DFT results

compound; space group; case; functional; cell volume per atom [A^3/atom]; measured
CaLiP; P6̄2m, #189; -; DFT-PBEsol; 18.9; -
HfNW; P31m, #157; under biaxial strain of +1.6% in the (112̄0) plane; SevenNet-0 (machine-learned potential); 14.0; -
AsIn₃P₂; I4̄m2, #119; -; DFT-PBE; 27.5; -
Al6P5As; P3m1; -; PET-OMat-S (machine-learned potential); 21.3; -
Al₂NiW; Fm3̄m, #225; -; DFT-r2SCAN; 13.6; -
B₃GaN₂P₂; P3m1, #156; -; GFN1-xTB (tight binding); 12.2; -
Mo₂NbO₈Ti; Immm, #71; -; optB88-vdW; 11.3; -
defect chalcopyrite mercury selenogallate; -; under biaxial strain of +2% in the (001) plane; DFT-PBEsol; 25.9; -
CuNaS₄Y₂; Cmcm, #63; -0.75% [001] uniaxial strain; DFT-PBEsol; 20.8; -
MgZnPI; P3m1; -; PET-OMat-S (machine-learned potential); 29.4; -
CdSeTeZn; P3m1, #156; -; PET-MAD-S 1.6 (machine-learned potential); 28.7; -
GeSi4C4Sn; Imm2; -1% biaxial strain in the (001) plane; DFT-PBE; 12.9; -
Al₃NP₂; I4̄m2, #119; -; DFT (LDA); 16.0; -
AsCuSe₂; R3m, #160; -; PET-OMAD-S (machine-learned potential); 23.3; -
SnPbSeTe; Pmn21; -; rev-vdW-DF2; 30.9; -
rock-salt SrSe; Fm-3m; -; DFT-r2SCAN; 30.9; volume 30.23 Å³/atom (diffraction)